Compound	Symmetry	System	Method	V/N [Å^3/atom]	expt.
Ga2 N1 P1	P-4m2	ε_[100] = -1.2%, uniaxial	PET-MAD-S 1.6 (machine-learned potential)	15.4	-
Pb1 Se1	P63/mmc	-	DFT-PBEsol	34.9	Pb1 Se1 (Fm-3m): volume 28.45 Å³/atom (120 K, diffraction)
Hf1 N3 Ti2	I4/mmm	-	MACE-MPA-0 (machine-learned potential)	10.4	-
Ga1 N3 Y2	I4/mmm	-	DFT (r2SCAN)	13.3	-
D022 NbAl3	I4/mmm	-	DFT (LDA)	15.3	-
δ-AuSn	P63/mmc	-	DFT-PBEsol	22.5	volume 22.35 Å³/atom (diffraction)
Al2 Co1 Ir1	P4/mmm	-	CHGNet 0.3.0 (machine-learned potential)	12.7	-
Ge3 Si5 Sn2	R3m	P = 0.5 GPa	DFT-PBEsol	23.0	-